DFT results

Compound  Space group  System  Functional  Remark  Result  experiment
Ca₂TiSnO₆  P4mm  -  MACE-MPA-0+D3(BJ) (machine-learned potential)  -  lowest Γ-point phonon frequency excluding acoustic modes (imaginary reported as negative) -32.21 cm⁻¹  -
TiRu  Pm3̄m  keeping the TiCo lattice  BLYP  -  N(E) within ~0.2 eV of E_F 0.281 states/eV per atom; Fermi-surface average of v_F 7.019 10⁵ m/s  -
Mn2AuAl  Pmmm  -0.75% biaxial strain in the (001) plane  PET-OMat-S (machine-learned potential)  -  strain energy per atom 0.936 meV per atom; half-trace of the in-plane stress tensor (compression negative) -1.355 GPa  -
Ta₂Ag  Cmmm  -  vdW-DF  doubtful: it includes the strain energy of another functional's geometry  E_f 0.36 eV atom⁻¹  -
orthorhombic LaTaO₄  -  -2.4% (001) biaxial strain  PBE  -  calculated smallest direct gap 3.711 eV  -
ordered Mg₀.₅Cd₀.₅S  R3m  +3% (101̄0) biaxial strain  HSE06@PBE  -  calculated smallest direct gap 2.625 eV  -
AgBP₂S₆  -  2D sheet, +1.5% equibiaxial in-plane strain  PBE  -  E_vac − E_CBM 4.60 eV  -
tetragonal Sr₂MgMoO₆  -  -1.2% [100] uniaxial strain  PBEsol  -  lattice parameter c 7.979 Å; density 5.377 g cm⁻³; ⟨d_NN⟩ 2.055 Å; shortest Mo–neighbor distance in the first coordination shell 1.906 Å; largest Mo–ligand distance in the first coordination shell 1.922 Å; mean transverse strain ε_trans 0.299 %  unstrained Sr2MgMoO6 (I4/m): a = 5.571, c = 7.923 Å (298 K, neutron powder diffraction)
pyrite-type NiS₂  -  +2% (001) biaxial strain  PET-MAD-S 1.6 (machine-learned potential)  -  strain energy per atom 3.849 meV per atom; half-trace of the in-plane stress tensor (compression negative) 2.209 GPa  -
cubic PbZrO₃  Pm3̄m  -  r2SCAN  -  Poisson's ratio ν_H in the Hill approximation 0.286; isotropic aggregate V_P 5.980 km s⁻¹; polycrystalline transverse sound velocity 3.276 km s⁻¹; Θ_D (elastic) 446.8 K  -
VTi₃Si₄  Pmmm  -0.5% (001) biaxial strain  PBEsol  -  largest V–ligand distance in the first coordination shell 2.791 Å; relative change in the (001) interplanar spacing 0.458 %  -
ReIrCu₂N₆  R3̄  pressurized to 16 GPa  PBEsol  -  relative change in volume ΔV/V_0 -5.471 %  -